First-principles data

| Crystal | Symmetry | System | Functional | Remark | Result | lab value |
|---|---|---|---|---|---|---|
| Zr2Zn2GaSn | P-6m2 | on the lattice of Zr2Zn2GaAl | optPBE-vdW | - | density of states N(E) averaged over approximately E_F ± 0.2 eV 0.299 states/eV per atom | - |
| Mg5S4Te | I-4 | - | DFT (LDA) | - | average electron effective mass 0.21 m0 | - |
| tetragonal Ta2NbIr | P4_2/mmc | - | MS-PBEl | doubtful: it includes the strain energy of another functional's geometry | formation energy per atom -0.49 eV atom⁻¹ | - |
| hexagonal Sc2S | P6_3/mmc | - | DFT (r2SCAN) | - | atomic volume 21.0 Å3/atom | - |
| tetragonal Ca2PtSn | P4/mmm | - | OFR2 | - | atomic volume 23.8 Å3/atom | - |
| tetragonal Cs3AuI2 | I4/mmm | - | DFT-PBEsol | - | bulk modulus 10 GPa | - |
| LaScCo4Ni2C2 | I4/mmm | - | MS-PBEl | - | atomic volume 11.9 Å3/atom | - |
| Mg2HgZn2Se5 | R3m | +3% uniaxial strain along [11-20] | r2SCAN+SOC | - | calculated bandgap energy 0.90 eV | - |
| trigonal MgCd2ZnS4 | P3m1 | - | hybrid DFT (HSE06) | - | calculated bandgap energy 2.62 eV | - |
| orthorhombic MgHg4STe4 | Imm2 | -3% [001] uniaxial strain | N12 | without LO-TO splitting | highest-frequency Γ mode without LO–TO splitting 294 1/cm | - |
| monoclinic Pb5SnS2Te4 | Pm | under biaxial strain of -2.4% in the (100) plane | PET-OMAD-S (machine-learned potential) | without LO-TO splitting | highest-frequency Γ mode without LO–TO splitting 181 1/cm | - |
| trigonal Hf2CoCuGe2 | P3m1 | - | DFT-PBEsol | without LO-TO splitting | highest-frequency Γ mode without LO–TO splitting 265 1/cm | - |
| cubic RbAu | Fm-3m | - | GLLB-SC | - | calculated bandgap energy 5.44 eV | - |
| orthorhombic Sc4Se3O4 | Amm2 | - | DFT-PBEsol | doubtful: the gap is so narrow that the bands may be inverted | average electron effective mass 0.10 m0 | - |
| AlGeTe | R-3m | - | r2SCAN+D3(BJ) | - | atomic volume 28.0 Å3/atom | - |
| orthorhombic BaSi2 | Pnma | +1% [001] uniaxial strain | DD-r2SCANH | - | calculated lowest direct band-gap energy E_dir 1.573 eV | BaSi2 (Pnma): smallest direct gap = 1.39 eV (film, 500 nm, 295 K, direct absorption edge from photocurrent spectrum) |